* WMoS6 in Amm2, +3% biaxial strain in the (001) plane: r²SCAN density of electronic states g(E) within roughly 0.2 eV on either side of the Fermi level 0.251 states/eV per atom
* alpha-Ga$_4$GeO$_8$: GGA-PBEsol calculated smallest valence-to-conduction band gap at the same k-point 2.272 eV
* tetragonal HgZnS$_2$ in P4/mmm: GGA-PBE density of electronic states g(E) within roughly 0.2 eV on either side of the Fermi level 0.268 states/eV per atom, average Fermi velocity 6.720 10⁵ m/s
* SrZrC4 in C2/m: r²SCAN calculated bandgap energy 0.00 eV
* rhombohedral SrMgBr$_4$ in R-3m: LDA (VWN) harmonic mean of the directional hole effective masses 1.132 mₑ
* GaTe, nanosheet, at the lattice parameters of GaSe: GGA-PBEsol E$_{vac}$ − E$_{CBM}$ 3.66 eV
* HfTiSi2 in Pmc21, +1.2% uniaxial strain along [100]: CHGNet 0.3.0 (machine-learned potential) E$_{strained}$ − E$_{unstrained}$ 0.497 meV/atom, stress along the uniaxial loading direction (positive for tension) 0.745 GPa
* trigonal Li$_2$MnF$_6$ in P-3m1, biaxial ε$_∥$ = -2%, (0001) plane: MACE-MPA-0 (machine-learned potential) average volume per atom 10.6 Å3/atom; vs measured: unstrained Li2MnF6 (P-3m1): volume 10.44 Å³/atom (diffraction)
* Cd2AsI in P3m1: PET-OMat-S (machine-learned potential) bulk modulus B$_0$ 36 GPa
* tetragonal HfSiO$_4$ in P-42$_1$m: r²SCAN harmonic mean of the directional hole effective masses 2.142 mₑ
* EuSiCO in P3m1: DFT-LDA density of electronic states g(E) within roughly 0.2 eV on either side of the Fermi level 0.933 states/eV per atom, average Fermi velocity 1.566 10⁵ m/s, DOS spin polarization near E$_F$ 66.73 %, largest local magnetic moment (spin contribution) 6.170 μB
* cubic AgNbO$_3$ in Pm-3m: GW (G₀W₀@LDA) calculated bandgap energy 2.63 eV; vs measured: AgNbO3 (perovskite): band gap 2.8 eV